MgHg2 in P4/nmm
functional: r2SCAN meta-GGA
ratio of the second-greatest to the greatest of the three principal plasma energies: 1
share of sunlight that a flat surface absorbs: 21 %
transmittance of daylight through a film 10 nm thick: 18 %
plasmonic quality −ε1/ε2 at 300 nm: 2.17
reflectance at 300 nm: 75 %
contrast of the reflectance between polarisations at 300 nm: 3 points

Hg3CdO4 in P-43m, (210) surface
functional: r2SCAN meta-GGA
surface energy: 0.50 J/m²

Zn$_{2}$Hg in Cmcm, No. 63, (0 0 1) facet
functional: r2SCAN+rVV10
surface energy: 0.41 J/m²

Ti$_{2}$Cr$_{2}$O$_{7}$ in P$\bar{1}$, No. 2
functional: r2SCAN+U
largest atomic moment: 2.37 μB
magnetisation: 0.00 T
lead of parallel spins over the best other order: -26 meV per magnetic atom

Al$_{2}$GaTlAs$_{4}$ in I$\bar{4}$, No. 82
functional: HSE06 hybrid DFT
computed band gap: 1.39 eV

ScBO$_{3}$ in C2/c, No. 15
functional: r2SCAN meta-GGA
bulk modulus: 197 GPa
lab value: ScBO3 (R-3c): bulk modulus 166 GPa (synchrotron powder XRD in a diamond anvil cell at room temperature)

TaBSe3 in P3m1
functional: r2SCAN+rVV10
formation energy: -0.49 eV per atom

MgYLuS$_{4}$ in Imma, No. 74
functional: r2SCAN meta-GGA
net magnetic moment: 0.00 μB per atom

Nb$_{2}$Ti$_{2}$Zn$_{2}$MgO$_{12}$ in R$\bar{3}$, No. 148
functional: HSE06 hybrid DFT
remark: without LO-TO splitting
highest zone-center phonon frequency: 771 cm⁻¹

Ag$_{2}$BaSiTe$_{4}$ in I$\bar{4}$2m, No. 121
functional: HSE06 hybrid DFT
computed band gap: 0.61 eV

InTi$_{2}$C in R$\bar{3}$m, No. 166
functional: r2SCAN meta-GGA
net magnetic moment: 0.00 μB per atom

ScCuO$_{3}$ in Pnma, No. 62
functional: r2SCAN+U+rVV10
shear modulus: 90 GPa
Young's modulus: 235 GPa

TiMn$_{2}$O$_{6}$ in C2/m, No. 12
functional: r2SCAN+U
volume: 10.2 Å³ per atom

AlGe$_{2}$Si$_{2}$As in Imm2, No. 44
functional: r2SCAN meta-GGA
bulk modulus: 80 GPa

ReNbTi$_{2}$ in Fm$\bar{3}$m, No. 225
functional: r2SCAN, from the optical spectrum
plasma energy of the free electrons: 5.33 eV

CuSrLiSiS$_{4}$ in Pc, No. 7, (0 1 0) facet
functional: r2SCAN meta-GGA
surface energy: 0.29 J/m²